[SevenNet-0 (machine-learned potential)] Ni2Al in I4/mcm: volume = 12.3 Å^3/atom
[PBEsol] RhAlCu2 in Pmm2: electronic density of states near the Fermi level (within about 0.2 eV) = 0.413 states/eV per atom, G_VRH = 74.97 GPa, E_VRH = 196.6 GPa, isotropic Poisson ratio (VRH) = 0.311, aggregate compressional wave velocity V_P = 5.708 km/s, transverse elastic wave velocity in the polycrystal = 2.988 km/s
[EAM (force field)] W2Ta3Ni in P4/mmm: G_VRH = 81.85 GPa, E_VRH = 217.7 GPa, isotropic Poisson ratio (VRH) = 0.330, aggregate compressional wave velocity V_P = 4.404 km/s, transverse elastic wave velocity in the polycrystal = 2.219 km/s, elastic Debye temperature θ_D = 293.1 K
[r²SCAN] BaAl2PbO6 in P2_1/c, at 2.5 gigapascals: a = 5.462 angstrom, b-axis lattice constant = 5.120 angstrom, unit-cell parameter c = 10.74 angstrom, D_calc = 5.970 g/cm³, mean distance to the closest neighbouring atom = 1.864 angstrom, average nearest-neighbor distance at the 6-coordinate Pb site = 2.211 angstrom
[SCAN] Ca5Bi2O2 in P4/mmm: electron band mass = 0.18 mₑ
[r²SCAN] Sr2AsBr in R-3m: electron band mass = 0.44 mₑ
[LAK] Cd2Sn2STe3 in P4mm: volume = 32.0 Å^3/atom
[HSE06] Co5Fe in Cmmm: magnetic moment = 2.09 μB/atom
[HSE06] MgHgTe2 in Pmn2_1, uniaxial strain ∥ [010]: -1.5%: calculated min. direct gap = 1.343 eV, hole eff. mass (directional harmonic avg.) = 0.407 mₑ, energy relative to the unstrained structure = 0.983 meV atom⁻¹, stress along the uniaxial loading direction (positive for tension) = -0.607 GPa
[PBEsol+DMFT] V2Sn3S6Se4 in P3m1, uniaxial strain ∥ [11-20]: +3%: maximum PM-phase persistent d-shell moment = 1.095 μB, maximum equal-time d-shell moment = 1.985 μB, quasiparticle mass enhancement = 2.182
[PBEsol] Gd2Mn2O7 in C2/m: average nearest-neighbor distance at the 4-coordinate Mn site = 1.765 angstrom
[r²SCAN] ZrNi2As2 in I4/mmm: a = 3.699 angstrom, unit-cell parameter c = 10.96 angstrom, D_calc = 7.937 g/cm³, mean distance to the closest neighbouring atom = 2.444 angstrom
[HSE06] Mg2CoAs2O8 in P-1: magnetic moment = 0.23 μB/atom
[HSE06] PbZn3S3Te in R3m: calculated min. direct gap = 1.967 eV
[r²SCAN] Pb4CdS2Se3 in R-3m, constrained to the Pb4MgS2Se3 lattice: elastic constant C13 = 47.47 GPa, elastic constant C33 = 88.93 GPa, elastic constant C44 = 34.02 GPa, isotropic Poisson ratio (VRH) = 0.314, aggregate compressional wave velocity V_P = 3.516 km/s, transverse elastic wave velocity in the polycrystal = 1.830 km/s
[DSH] CaLa2SnO6 in R-3: calculated energy gap = 6.86 eV
[r²SCAN] Nb6AgPd3 in Amm2: electronic density of states near the Fermi level (within about 0.2 eV) = 0.716 states/eV per atom, G_VRH = 60.27 GPa, E_VRH = 162.6 GPa, isotropic Poisson ratio (VRH) = 0.349, aggregate compressional wave velocity V_P = 5.194 km/s, transverse elastic wave velocity in the polycrystal = 2.503 km/s
[BEEF-vdW] CaCdTi4O8 in Amm2 (remark: doubtful: it includes the strain energy of another functional's geometry): formation energy = -2.67 eV atom⁻¹
[PBEsol] BaIrPbO6 in P312: electronic density of states near the Fermi level (within about 0.2 eV) = 0.652 states/eV per atom, spin polarization around the Fermi energy = 32.90 %, maximum spin magnetic moment on a single atom = 0.469 μB
[HSE06] ZrO2 in Pbcn: volume = 12.4 Å^3/atom; vs experimental value: ZrO2 (P21/c): volume 11.70 Å³/atom (diffraction)
[PBEsol] Cs2VBr4I2 in I4/mmm (remark: doubtful: the cells may be in different spin or electronic states, so their differences needn't come from the stated change): electronic density of states near the Fermi level (within about 0.2 eV) = 0.762 states/eV per atom
[r²SCAN] Mg5CuNi2O8 in P4/mmm (remark: doubtful): transverse elastic wave velocity in the polycrystal = 4.852 km/s, elastic Debye temperature θ_D = 764.0 K
[rVV10] NbSn in I4/mmm: volume = 23.6 Å^3/atom
[HSE06+D3] SO2 in Aea2, at 2 GPa: electron band mass = 2.02 mₑ
[AM05] Sr2CuNi3P4 in P-4m2 (remark: doubtful: it includes the strain energy of another functional's geometry): formation energy = -0.76 eV atom⁻¹
[PBE] La6Cr6P17 in Fmm2: formation energy = -0.68 eV atom⁻¹
[PBEsol] Ni10CuPd in P-6m2: volume = 10.9 Å^3/atom
[PBEsol] LuRh2Ni in P4/mmm: electronic density of states near the Fermi level (within about 0.2 eV) = 1.226 states/eV per atom, mean Fermi speed = 3.061 10⁵ m/s
[PBEsol] In3PAs2 in Cm: total energy minus that of the Pm configuration in which 44% of pairs are unlike = 1.863 meV atom⁻¹
[PBEsol+DMFT] Hf2TiGe2 in P4/mbm: maximum PM-phase persistent d-shell moment = 0.360 μB, maximum equal-time d-shell moment = 1.653 μB, quasiparticle mass enhancement = 1.187
[PBEsol] YCoGa5 in P4/mmm, +1.5% biaxial strain in the (001) plane: electronic density of states near the Fermi level (within about 0.2 eV) = 0.282 states/eV per atom, energy relative to the unstrained structure = 4.134 meV atom⁻¹, average in-plane stress (tensile positive) = 2.815 GPa
[r²SCAN] Ti5Mo4 in P-3m1: volume = 16.1 Å^3/atom